Calculated properties

Crystal & Space group & Case & Functional & Result & experiment \\
\hline
Ba$_2$IrO$_3$ & Immm & compare: elements & PBEsol & volume calculated with the PBEsol functional 16.94 Å3/atom; PBEsol formation energy -1.991 eV/atom; maximum local magnetic moment (PBEsol) 0.00 μ_B & - \\
Sc$_3$SnB & Pm$\bar{3}$m & compare: elements & PBEsol & volume calculated with the PBEsol functional 19.49 Å3/atom; PBEsol formation energy -0.639 eV/atom & volume = 19.10 Å³/atom (diffraction) \\
filled Re3B-type V$_3$PN & - & compare: mixture & PBEsol & volume calculated with the PBEsol functional 10.79 Å3/atom; PBEsol formation energy -1.088 eV/atom & - \\
LaCo$_5$Ge$_3$ & Cmcm & compare: mixture & PBEsol & volume calculated with the PBEsol functional 14.34 Å3/atom; PBEsol formation energy -0.378 eV/atom; maximum local magnetic moment (PBEsol) 0.73 μ_B & - \\